HSE06+D3 predicts that wurtzite AlN in P63mc has a cell volume per atom of 10.1 Å³ per atom. When AlN (P63mc) is measured, the volume is 10.43 Å³/atom (diffraction).
vdW-DF3-opt2 gives γ-tritin tetranitride an isotropic modulus of rigidity of 96.0 GPa, a tensile modulus (isotropic) of 242 GPa, a ν (polycrystalline) of 0.259, a c11 of 252 GPa, a c12 of 125 GPa and a c13 of 125 GPa. Experimentally, it has a shear modulus of 64 GPa (γ, spinel, nanoindentation).
DFT (PBE) gives Bi2Sr2O5 in Pnma a formation energy per atom of -1.96 eV/atom.
r2SCAN0 predicts that perovskite KMgF3 in Pm-3m has a theoretical minimum vertical gap between the valence and conduction bands of 11.42 eV.
hybrid DFT (HSE06) predicts that rock-salt potassium bromide in Fm-3m has an ε∞ of 2.39. Experiment gives it an electronic permittivity of 2.3 (NaCl type, infrared reflectivity oscillator fit).
AM05 predicts that B1 sodium bromide has a TO(Γ) frequency of 122 cm⁻¹. When NaBr (Fm-3m) is measured, the zone-centre TO phonon is 134 cm⁻¹ (infrared reflectivity oscillator fit).
revPBE gives ZnCs2Ge3Te8 in P2_12_12_1 (remark: it relaxed far from the starting structure) a lattice parameter a of 8.481 Å, a lattice parameter b of 16.871 Å and a cell parameter along the c axis of 18.962 Å. In experiments on it, a = 8.134, b = 13.114, c = 18.826 Å (293 K, diffraction, on the paper's own axes).
revPBE+D3 gives Mo3Zn2O8 in P6_3mc a theoretical band gap of 1.69 eV. In experiments on Mo3Zn2O8 (P63mc), the band gap is 1.75 eV (polar hexagonal A2Mo3O8 (kamiokite type), single crystal, optical transmittance).
rVV10 predicts that AuCu3-type Pt3Tm (remark: 4f moments left out) has a net spin moment of 0.00 μB/atom.
r2SCANh predicts that Cs2In2Te6O16 in P-1 has a formation energy per atom of -1.38 eV/atom.
DFT (PBE) predicts that thorium oxide (ThO2) in Fm-3m has a cell volume per atom of 14.8 Å³ per atom. Experiment gives ThO2 (Fm-3m) a volume of 14.63 Å³/atom (diffraction).
r2SCAN+D4 gives wolframite-type MgWO4 in P2/c a cell volume per atom of 10.8 Å³ per atom. Experimentally, it has a volume of 11.00 Å³/atom (diffraction).
SCAN gives yellow indium monochloride a cell volume per atom of 29.5 Å³ per atom. When it is measured, the volume is 29.56 Å³/atom (diffraction).
optB88-vdW predicts that alpha-VIr in Cmmm has a lattice parameter a of 5.814 Å, a lattice parameter b of 6.752 Å and a cell parameter along the c axis of 2.814 Å. Measurements on it find a = 5.791, b = 6.756, c = 2.796 Å (diffraction, on the paper's own axes).
r2SCAN+D4 predicts that zinc-blende cadmium(II) selenide in F-43m has a lattice parameter a of 6.111 Å. As measured, it has a = 6.05 Å (cubic, 300 K).
SCAN gives AlB2-type chromium diboride in P6/mmm a lattice parameter a of 2.954 Å and a cell parameter along the c axis of 3.081 Å. Experimentally, CrB2 (P6/mmm) has a = 2.972, c = 3.083 Å (single crystal, single-crystal neutron diffraction).
vdW-DF2 predicts that ScCl3 in R-3 has a formation energy per atom of -2.42 eV/atom. In experiments on ScCl3 (R-3), the formation enthalpy is -925.1 kJ/mol, or -2.397 eV/atom (298 K).
r2SCAN+D4 gives barium diazide (Ba(N3)2) in P2_1/m a cell volume per atom of 16.1 Å³ per atom.
LAK gives hexagonal titanium diboride a lattice parameter a of 3.034 Å and a cell parameter along the c axis of 3.247 Å. As measured, it has a = 3, c = 3.2 Å (hexagonal).
HSEsol predicts that NaCl-type calcium monoselenide has a formation energy per atom of -2.25 eV/atom. When it is measured, the formation enthalpy is -368.2 kJ/mol (single crystal, 298 K).
optB86b-vdW gives A-type Pr2O3 in P-3m1 (remark: 4f levels left out) a theoretical band gap of 3.76 eV. Experimentally, it has a band gap of 3.8 eV (hexagonal).
revPBE predicts that columbite manganese(II) niobate has a static dielectric constant ε0 of 30.9. Experimentally, MnNb2O6 (Pbcn) has a static permittivity of 20.9 (ceramic, at 6.8 GHz).
PBE+D3 gives alpha′-V2NaO5 a spin magnetic moment of V of 0.30 μB.
vdW-DF-cx gives TeCl4 in C2/c a cell volume per atom of 30.9 Å³ per atom. Experiment gives it a volume of 29.59 Å³/atom (173 K, diffraction).
LAK predicts that ZrSiS in P4/nmm has a cell volume per atom of 17.6 Å³ per atom. As measured, it has a volume of 16.86 Å³/atom (diffraction).
SCAN gives antifluorite potassium monoxide a lattice parameter a of 6.334 Å. Measurements on it find a = 6.449 Å (antifluorite).
DFT (PBE) gives barium chromate(VI) (BaCrO4) in Pnma a formation energy per atom of -2.44 eV/atom. Experiment gives BaCrO4 (Pnma) a formation enthalpy of -1428 kJ/mol, or -2.4667 eV/atom (298 K).
hybrid DFT (HSE06) predicts that Cs2CuCl4 in Pnma has a formation energy per atom of -1.56 eV/atom.
evGW0 predicts that tetragonal strontium tungsten oxide (geometry optimized with r2SCAN) has a theoretical band gap of 7.44 eV.
BLYP predicts that B2 YIr in Pm-3m has a cell volume per atom of 21.1 Å³ per atom. Experiment gives it a volume of 19.65 Å³/atom (diffraction).
r2SCANh predicts that yttrium aluminum garnet (Y3Al5O12) has a cell volume per atom of 10.8 Å³ per atom. In experiments on it, the volume is 10.83 Å³/atom (diffraction).
DFT (PBEsol) predicts that rhombohedral arsenic has an isotropic modulus of rigidity of 40.7 GPa, a tensile modulus (isotropic) of 98.6 GPa, a ν (polycrystalline) of 0.211, a c11 of 150 GPa, a c12 of 44.8 GPa and a c13 of 30.6 GPa. In experiments on it, the Young's modulus is 39 GPa, the C11 is 130 GPa (trigonal, single crystal, 298 K), the C12 is 19.7 GPa (α-As) and the C13 is 64.3 GPa (single crystal, ultrasonic pulse echo).